Calculated properties

crystal & space group & system & theory & remark & valence band maximum below the vacuum level [eV] & measured \\
\hline
2H-WS2 & P63/mmc & sheet, 1 layer & rev-vdW-DF2 & - & 5.92 & WS2 (R3m): ionisation energy 5.74 eV (film, 1 layer) \\
rock-salt CaSe(001) surface & - & 5.9-Å-thick slab & DFT-PBEsol & - & 4.93 & - \\
HfO$_2$(001) surface & Pbca, no. 61 & 15.1-Å-thick slab & vdW-DF-cx & - & 7.13 & - \\
CuInSe$_2$(100) surface & Pmn2$_1$, no. 31 & 6.2-Å-thick slab & DFT-PBE & - & 5.00 & CuInSe2 (I-42d): ionisation energy 5.65 eV (single crystal, (011) face, photoelectron spectroscopy) \\
InTe(010) surface & C2/m, no. 12 & 8.9-Å-thick slab & DFT-PBEsol & - & 4.99 & - \\
ordered PtPdSe$_2$Te$_{0.5}$S$_{1.5}$ & - & isolated sheet & DFT-PBEsol & doubtful & 5.47 & - \\
Pb$_2$SnSe$_3$(100) surface & Immm, no. 71 & 8.5-Å-thick slab & r²SCAN+rVV10 & - & 4.65 & - \\
GeP & C2/m & sheet, 2 layers & PBE+D3(BJ) & - & 4.92 & - \\